Cadmium on the indium site in InGa2AlO6 (R3) (on 1 of 4 sublattice sites) was studied in LDA, where its total magnetic moment per cell equals 1 Bohr magnetons and its largest local magnetic moment (spin contribution) equals 0.098 Bohr magnetons.
Within LDA, VFeCoAl (F-43m) is found to have a mean atomic volume of 11.0 Å3/atom.
Within PET-OMat-S (machine-learned potential), a (11-20)-oriented surface of SrCd2Sb2 (P-3m1) (d_slab = 4.8 Å) is found to have a specific surface energy of 0.37 J m⁻².
Within HSE06, a (11-20)-oriented surface of In2Ga2P3As (R3m) (d_slab = 8.2 Å) is found to have a computed band gap of 1.99 eV.
Carbon on the nitrogen site (site 3 of 5) in Al2B3N5 (Cm) (doped with 6.67% carbon) was studied in PBE+D3(BJ), where its computed maximum bandgap in the neighbourhood of the Fermi energy equals 2.072 eV and its computed E_gap (HOMO-LUMO) equals 0.000 eV.
CsCl-type IrGa (Pm-3m) was studied in r2SCAN, where its a-axis lattice constant equals 3.030 Å. In the lab, IrGa (Pm-3m) shows a = 3.004 Å (diffraction).
An isolated sheet of Mg2ZnCl6 (C2/m) (1-layer) was studied in PBE+D3(BJ), where its computed Eg^dir equals 5.124 eV.
Within PBE, a (001)-oriented surface of MgC2 (I4/mmm) (d_slab = 11.3 Å) is found to have a specific surface energy of 1.01 J m⁻².
Within HSE06@PBE, a (10-10)-oriented surface of InGa5N6 (P31m) (d_slab = 9.7 Å) is found to have a computed band gap of 2.64 eV.
Within HSE06@PBE, the (11-20) surface of SiSn (P63mc) (8.5 Å film, hydrogen-capped) is found to have an electron affinity of 3.00 eV.
Within PBE, carbon on the nitrogen site in Zr3N2 (R-3c) (on 1 of 12 sublattice sites) (remark: doubtful: it includes the strain energy of another functional's geometry) is found to have a substitution energy E_sub of 1.90 eV.
A (100)-oriented surface of In2GaP3 (I-4m2) (d_slab = 4.0 Å) was studied in WC, where its specific surface energy equals 0.62 J m⁻².